First-principles data

wurtzite AlAs (P63mc), +2.4% (10-10) biaxial strain / PET-OMat-S (machine-learned potential) / volume 24.4 Å³ per atom; vs measured: unstrained AlAs (F-43m): volume 22.67 Å³/atom (diffraction)
CdHgSeTe (I-4m2) / MACE-MPA-0 (machine-learned potential) (remark: without LO-TO splitting) / highest zone-center phonon 148 cm⁻¹
AlFeO6Sc2 (P4/mmm), pressurized to 12 GPa / PBE+U / density of states within about 0.2 eV of the Fermi level 0.269 states/eV per atom / spin polarisation near the Fermi level -43.06 % / largest spin moment on one atom 2.924 μB
HfO4Sn (Cmmm), under uniaxial strain of -1% in the [010] direction / DFT (LDA) / lowest optical phonon at the zone centre (negative if imaginary) 87.30 cm⁻¹
ideal β-cristobalite GeO2 (Fd-3m), +1% (110) biaxial strain / AM05 / calculated smallest direct gap 1.924 eV; vs measured: unstrained GeO2 (rutile, P42/mnm): band gap 4.68 eV
HfO8Ti3 (P-4m2) / DFT (r2SCAN) / calculated smallest direct gap 2.742 eV
B11 AgTi (P4/nmm) / DFT-PBEsol / formation energy -0.08 eV per atom; vs measured: formation enthalpy -3.199 kJ/mol (powder, direct synthesis calorimetry)
cubic O2Zr (Fm-3m) / DFT-PBE / electron effective mass 0.78 electron masses
Cu2GeSe3 (Cc) / SevenNet-l3i5 (machine-learned potential) / energy relative to the Imm2 order 0.531 meV/atom
Ir3Pt (Pm-3m), lattice fixed to that of Ni3Pt / WC / density of states within about 0.2 eV of the Fermi level 0.813 states/eV per atom / mean Fermi velocity 6.427 10⁵ m/s
ScGa4AlN6 (P3m1) / DFT (LDA) (remark: doubtful: it includes the strain energy of another functional's geometry) / formation energy -1.12 eV per atom
CSn3 (Pmn21) / DFT-PBEsol / density 6.419 g/cm³ / mean distance to the nearest neighbour 2.192 Å / lattice constant a 3.595 Å / lattice constant b 7.300 Å / lattice constant c 7.258 Å / mean distance from the Sn site to its first shell of neighbours 2.196 Å
layered perovskite Sr2RuO4 (I4/mmm), +1% biaxial strain in the (100) plane / DFT-PBE (remark: doubtful) / magnetic moment 0.03 μB per atom
N2ScY (P4/mmm) / rSCAN / elastic Debye temperature 742.0 K
SnWTe4 (P-6m2) / rev-vdW-DF2 / volume 28.4 Å³ per atom
AlO6RuY2 (Fm-3m), pressurized to 20 GPa / DFT-PBE / lattice constant a 7.421 Å / density 6.530 g/cm³ / mean distance to the nearest neighbour 1.968 Å / mean distance from the Ru site to its 6 nearest neighbours 1.923 Å
C3HfTa2 (P21/m) / PET-OMAD-S (machine-learned potential) / transverse speed of sound in a polycrystal 3.442 km/s / elastic Debye temperature 507.1 K
4H-CSi, uniaxial ε_[11-20] = +2%, ε⊥ = 0 / DFT-PBEsol / mean distance to the nearest neighbour 1.895 Å / shortest distance from Si to its first shell of neighbours 1.894 Å / longest distance from Si to its first shell of neighbours 1.908 Å
CdH6Pt (R-3), pressurized to 3 GPa / DFT-PBEsol / volume 8.3 Å³ per atom
CHf3N3Ti (P4mm), -2% (110) biaxial strain / rev-vdW-DF2 / density of states within about 0.2 eV of the Fermi level 0.300 states/eV per atom
GaInNSb (P3m1) / DFT-PBE / volume 23.0 Å³ per atom
NbRu4TaTi2 (P4/mmm), -1% (001) biaxial strain / DFT-PBEsol / lattice constant a 4.332 Å / lattice constant c 6.290 Å / density 10.89 g/cm³ / mean distance to the nearest neighbour 2.672 Å / shortest distance from Ru to its first shell of neighbours 2.668 Å / longest distance from Ru to its first shell of neighbours 2.685 Å
Al2CoRu (P4/mmm), pressurized to 6 GPa / DFT-PBEsol / density of states within about 0.2 eV of the Fermi level 0.529 states/eV per atom / mean Fermi velocity 4.094 10⁵ m/s
IrRu3 (Pm-3m) / PBE+D3(BJ) / density of states within about 0.2 eV of the Fermi level 0.929 states/eV per atom / mean Fermi velocity 6.612 10⁵ m/s
MnGe (P213), +1.5% biaxial strain in the (001) plane, other dimensions held / DFT-PBEsol / mean distance to the nearest neighbour 2.405 Å / shortest distance from Ge to its first shell of neighbours 2.405 Å / longest distance from Ge to its first shell of neighbours 2.938 Å
paraelectric LiNbO3 (R-3c), at 10 GPa / DFT-PBE / calculated smallest direct gap 2.729 eV; vs measured: LiNbO3 (R3c) at ambient pressure: smallest direct gap 4.3 eV (single crystal, 298 K, direct transition)
HfSe8Ti2Zr, 2D form / DFT (LDA) / work function 5.54 eV
CuAu-type GaInP2 / DFT-PBEsol / volume 22.6 Å³ per atom
Ba2O6TiZr (P4/mmm), -2.4% (100) biaxial strain / DFT-PBEsol / energy relative to the unstrained cell 18.31 meV/atom / mean in-plane stress, positive in tension -9.217 GPa
IrCo3 (P-6m2) / DFT-PBEsol / volume 11.6 Å³ per atom
BrPPbZr, 2D form / DFT (LDA) (remark: doubtful: it includes the strain energy of another functional's geometry) / formation energy -0.79 eV per atom
C5Nb2Ta3 (R-3m), -0.5% (0001) biaxial strain / DFT-PBEsol / volume 10.9 Å³ per atom